Computed values

When Bi2Mo2O9 [P2_1/c, monoclinic] is calculated with PBE, the volume is 16 Å³ per atom. Measurements on it find a volume of 14.81 Å³/atom (diffraction).

We ran r2SCAN0 on Sr(N3)2 [Fddd] and found that its volume is 15 Å³ per atom.

When cubic tricopper nitride is calculated with r2SCAN-L, the formation energy is 0.2 eV per atom. Measurements on it find a formation enthalpy of 0.193 eV/atom (D0_9, 298.15 K).

When Th3P4-type Nd3Te4 is calculated with PBE+D3, the formation energy is -1.5 eV per atom.

When CsGdHgSe3 [Cmcm, orthorhombic] is calculated with BLYP, the spin moment of Gd is 6.87 μB.

We ran vdW-DF3-opt2 on uranium diboride [P6/mmm, hexagonal] and found that its formation energy is -0.6 eV per atom. Measurements on it find a formation enthalpy of -161.5 kJ/mol (298 K).

When sodium bromate [P2_13, cubic] is calculated with PBE+D3, the lattice constant a is 6.707 Å. In experiments on it, a = 6.707 Å (gamma-irradiated to 5.11 Mrad, X-ray symmetric focusing camera).

We ran r2SCAN+D4 on chalcopyrite zinc silicon diarsenide and found that its lattice constant a is 5.584 Å and its lattice constant c is 10.888 Å. In the lab, ZnSiAs2 (I-42d) shows a = 5.61, c = 10.88 Å.